1. LiTaIrGa [F-43m, cubic]: PBEsol on HSE06 bands + SOC direction-averaged μ_e at 300 K 294.2 cm² V⁻¹ s⁻¹, isotropically averaged hole mobility (T = 300 K) 430.1 cm² V⁻¹ s⁻¹
2. r-BN, under an applied pressure of 1.5 GPa: PBEsol on HSE06 bands + SOC direction-averaged μ_e at 300 K 285.3 cm² V⁻¹ s⁻¹, electron mobility (⊥ c, 300 K) 334.2 cm² V⁻¹ s⁻¹, c-axis electron mobility at 300 K 187.3 cm² V⁻¹ s⁻¹, isotropically averaged hole mobility (T = 300 K) 140.6 cm² V⁻¹ s⁻¹, in-plane (ab) hole mobility at 300 K 194.2 cm² V⁻¹ s⁻¹, out-of-plane (c-axis) hole mobility at 300 K 33.26 cm² V⁻¹ s⁻¹ [measured: BN (F-43m) at ambient pressure: electron mobility 825 cm²/(V s) (295 K, Hall mobility, Hall effect); BN (cubic, F-43m): hole mobility 500 cm²/(V s) (300 K, p-type, acceptor concentration 5e18 cm-3), hole mobility 500 cm²/(V s) (5e+18 carriers per cm³, Hall mobility, p-type); BN (cubic, F-43m) at ambient pressure: electron mobility 200 cm²/(V s) (300 K), hole mobility 500 cm²/(V s) (300 K); BN (zincblende, F-43m): electron mobility 200 cm²/(V s) (n-type, highest achieved, donor density 6e16 cm-3)]
3. Ga2AlP2Sb [I-4m2, tetragonal]: PBEsol on HSE06 bands + SOC direction-averaged μ_e at 300 K 2025 cm² V⁻¹ s⁻¹, electron mobility (⊥ c, 300 K) 2140 cm² V⁻¹ s⁻¹, c-axis electron mobility at 300 K 1794 cm² V⁻¹ s⁻¹, isotropically averaged hole mobility (T = 300 K) 836.2 cm² V⁻¹ s⁻¹, in-plane (ab) hole mobility at 300 K 1014 cm² V⁻¹ s⁻¹, out-of-plane (c-axis) hole mobility at 300 K 480.6 cm² V⁻¹ s⁻¹
4. Mg2SeTe [P3m1, trigonal], under biaxial strain of -1.5% in the (0001) plane: PBEsol on HSE06 bands + SOC direction-averaged μ_e at 300 K 313.2 cm² V⁻¹ s⁻¹, average electron mobility in the strained plane at 300 K 306.4 cm² V⁻¹ s⁻¹, electron drift mobility at 300 K, perpendicular to the strain plane 326.9 cm² V⁻¹ s⁻¹, isotropically averaged hole mobility (T = 300 K) 38.64 cm² V⁻¹ s⁻¹, ⟨μ_h⟩ in the strained plane (300 K) 56.70 cm² V⁻¹ s⁻¹, mobility of holes along the normal to the strained plane at T = 300 K 2.516 cm² V⁻¹ s⁻¹
5. ScGaAl2N4 [R3m, rhombohedral]: PBEsol on HSE06 bands + SOC direction-averaged μ_e at 300 K 10.89 cm² V⁻¹ s⁻¹, electron mobility (⊥ c, 300 K) 11.01 cm² V⁻¹ s⁻¹, c-axis electron mobility at 300 K 10.65 cm² V⁻¹ s⁻¹, average electron mobility in the strained plane at 300 K 11.01 cm² V⁻¹ s⁻¹, electron drift mobility at 300 K, perpendicular to the strain plane 10.65 cm² V⁻¹ s⁻¹, isotropically averaged hole mobility (T = 300 K) 22.54 cm² V⁻¹ s⁻¹
6. ScGa2AlN4 [Cmmm, orthorhombic]: PBEsol on HSE06 bands + SOC direction-averaged μ_e at 300 K 814.0 cm² V⁻¹ s⁻¹, average electron mobility in the strained plane at 300 K 752.6 cm² V⁻¹ s⁻¹, electron drift mobility at 300 K, perpendicular to the strain plane 936.8 cm² V⁻¹ s⁻¹
7. rock-salt CdS [Fm-3m, cubic]: PBEsol on HSE06 bands + SOC (remark: doubtful) direction-averaged μ_e at 300 K 196.0 cm² V⁻¹ s⁻¹, average electron mobility in the strained plane at 300 K 196.0 cm² V⁻¹ s⁻¹, electron drift mobility at 300 K, perpendicular to the strain plane 196.0 cm² V⁻¹ s⁻¹, isotropically averaged hole mobility (T = 300 K) 26.90 cm² V⁻¹ s⁻¹, ⟨μ_h⟩ in the strained plane (300 K) 26.90 cm² V⁻¹ s⁻¹, mobility of holes along the normal to the strained plane at T = 300 K 26.90 cm² V⁻¹ s⁻¹ [measured: CdS (P63mc): electron mobility 0.034 m²/(V s), or 340 cm²/(V s) (300 K, intrinsic), hole mobility 0.005 m²/(V s) (300 K, pure)]
8. InGaN2 [I-42d], +1% biaxial strain in the (001) plane: PBEsol on HSE06 bands + SOC direction-averaged μ_e at 300 K 2338 cm² V⁻¹ s⁻¹, average electron mobility in the strained plane at 300 K 2380 cm² V⁻¹ s⁻¹, electron drift mobility at 300 K, perpendicular to the strain plane 2255 cm² V⁻¹ s⁻¹, isotropically averaged hole mobility (T = 300 K) 110.2 cm² V⁻¹ s⁻¹, ⟨μ_h⟩ in the strained plane (300 K) 85.05 cm² V⁻¹ s⁻¹, mobility of holes along the normal to the strained plane at T = 300 K 160.6 cm² V⁻¹ s⁻¹
9. InGaP2 [P3m1], -2.25% uniaxial strain along [1-100]: PBEsol on HSE06 bands + SOC direction-averaged μ_e at 300 K 2299 cm² V⁻¹ s⁻¹, electron mobility parallel to the applied stress at 300 K 2417 cm² V⁻¹ s⁻¹, electron mobility μ_e at 300 K averaged over directions normal to the stress axis 2239 cm² V⁻¹ s⁻¹, isotropically averaged hole mobility (T = 300 K) 284.1 cm² V⁻¹ s⁻¹, 300 K mobility of holes in the loading direction 580.8 cm² V⁻¹ s⁻¹, average μ_h normal to the stress axis at 300 K 135.8 cm² V⁻¹ s⁻¹ [measured: Ga0.5In0.5P (alloy, F-43m): electron mobility 3000 cm²/(V s) (2e+15 carriers per cm³, 300 K, undoped, n-type), hole mobility 40 cm²/(V s) (1e+18 carriers per cm³, 300 K, p-type, Zn-doped)]
10. Mg3BN3 [P4/mmm]: PBEsol on HSE06 bands + SOC direction-averaged μ_e at 300 K 180.1 cm² V⁻¹ s⁻¹, electron mobility (⊥ c, 300 K) 217.6 cm² V⁻¹ s⁻¹, c-axis electron mobility at 300 K 105.0 cm² V⁻¹ s⁻¹, electron mobility parallel to the applied stress at 300 K 105.0 cm² V⁻¹ s⁻¹, electron mobility μ_e at 300 K averaged over directions normal to the stress axis 217.6 cm² V⁻¹ s⁻¹
11. NaGaPH [P3m1]: PBEsol on HSE06 bands + SOC direction-averaged μ_e at 300 K 141.9 cm² V⁻¹ s⁻¹, electron mobility (⊥ c, 300 K) 170.2 cm² V⁻¹ s⁻¹, c-axis electron mobility at 300 K 85.44 cm² V⁻¹ s⁻¹, isotropically averaged hole mobility (T = 300 K) 40.74 cm² V⁻¹ s⁻¹, in-plane (ab) hole mobility at 300 K 60.63 cm² V⁻¹ s⁻¹
12. wurtzite ZnTe [P63mc], +1.2% shear strain between [11-20] and [0001]: PBEsol on HSE06 bands + SOC direction-averaged μ_e at 300 K 1268 cm² V⁻¹ s⁻¹, isotropically averaged hole mobility (T = 300 K) 157.3 cm² V⁻¹ s⁻¹ [measured: ZnTe (phase not stated): electron mobility 340 cm²/(V s) (298 K, measured on illuminated samples); unstrained ZnTe (F-43m): hole mobility 100 cm²/(V s) (298 K)]
13. NaBeSb [P63/mmc, hexagonal]: PBEsol on HSE06 bands + SOC direction-averaged μ_e at 300 K 68.02 cm² V⁻¹ s⁻¹, electron mobility (⊥ c, 300 K) 61.83 cm² V⁻¹ s⁻¹, c-axis electron mobility at 300 K 80.39 cm² V⁻¹ s⁻¹, isotropically averaged hole mobility (T = 300 K) 152.6 cm² V⁻¹ s⁻¹, in-plane (ab) hole mobility at 300 K 219.1 cm² V⁻¹ s⁻¹, out-of-plane (c-axis) hole mobility at 300 K 19.52 cm² V⁻¹ s⁻¹
14. WTe2 [R3m], +3% biaxial strain in the (0001) plane: PBEsol on HSE06 bands + SOC (remark: doubtful) direction-averaged μ_e at 300 K 196.6 cm² V⁻¹ s⁻¹, average electron mobility in the strained plane at 300 K 294.8 cm² V⁻¹ s⁻¹, electron drift mobility at 300 K, perpendicular to the strain plane 0.138 cm² V⁻¹ s⁻¹, isotropically averaged hole mobility (T = 300 K) 148.4 cm² V⁻¹ s⁻¹, ⟨μ_h⟩ in the strained plane (300 K) 198.6 cm² V⁻¹ s⁻¹, mobility of holes along the normal to the strained plane at T = 300 K 48.00 cm² V⁻¹ s⁻¹
15. AlN [P42/mnm, tetragonal], -1.5% [110] uniaxial strain: PBEsol on HSE06 bands + SOC direction-averaged μ_e at 300 K 1086 cm² V⁻¹ s⁻¹, electron mobility parallel to the applied stress at 300 K 1065 cm² V⁻¹ s⁻¹, electron mobility μ_e at 300 K averaged over directions normal to the stress axis 1097 cm² V⁻¹ s⁻¹, isotropically averaged hole mobility (T = 300 K) 93.25 cm² V⁻¹ s⁻¹, 300 K mobility of holes in the loading direction 169.7 cm² V⁻¹ s⁻¹, average μ_h normal to the stress axis at 300 K 55.01 cm² V⁻¹ s⁻¹ [measured: unstrained AlN (P63mc): electron mobility 426 cm²/(V s), hole mobility 14 cm²/(V s) (298 K)]
16. Ga2O3 [R3m, rhombohedral], under biaxial strain of -0.5% in the (0001) plane: PBEsol on HSE06 bands + SOC direction-averaged μ_e at 300 K 197.6 cm² V⁻¹ s⁻¹, average electron mobility in the strained plane at 300 K 208.1 cm² V⁻¹ s⁻¹, electron drift mobility at 300 K, perpendicular to the strain plane 176.7 cm² V⁻¹ s⁻¹ [measured: Ga2O3 (β, C2/m): electron mobility 152 cm²/(V s) (single crystal, 298 K, Hall mobility, maximum value, Czochralski-grown, electron density below 1e17 cm-3)]